{"formula": "ScGe2SbSe5", "sg": "P3m1", "case": "sheet, 2 layers", "xc": "vdW-DF-C09", "remark": "doubtful", "work function Φ [eV]": 4.0}
{"formula": "CuO (cupric oxide)", "sg": "P42/mmc, tetragonal", "case": "(101) surface, 7.7 Å thick layer", "measured": "CuO (tenorite, C2/c): work function = 5.3 eV", "xc": "PBE+U", "work function Φ [eV]": 5.1}
{"formula": "CdI2-type titanium ditelluride", "case": "sheet, N = 3 layers", "measured": "TiTe2 (1T-CdI2 type, P-3m1): work function = 5.5 eV ((001) face, very-low-energy electron diffraction)", "xc": "r2SCAN+D3(BJ)", "work function Φ [eV]": 5.0}
{"formula": "Hf2ZrC3", "sg": "P-3m1", "case": "(10-10) surface, 11.3 Å film", "xc": "optB88-vdW", "work function Φ [eV]": 4.1}
{"formula": "WMoO6", "sg": "Amm2", "case": "sheet, 2 layers", "xc": "rev-vdW-DF2", "remark": "doubtful", "work function Φ [eV]": 8.9}
{"formula": "bct indium (001) surface", "case": "6.7 Å thick layer", "measured": "In (I4/mmm): work function = 4.16 eV", "xc": "DFT (PBEsol)", "remark": "doubtful", "work function Φ [eV]": 4.2}
{"formula": "CoCu (10-10) surface", "sg": "P-3m1, trigonal", "case": "4.4 Å thick layer", "xc": "RPBE", "work function Φ [eV]": 4.5}
{"formula": "FeCo2Pt3", "sg": "P4/mmm", "case": "(110) surface, 7.5 Å film", "xc": "DFT (PBEsol)", "work function Φ [eV]": 5.1}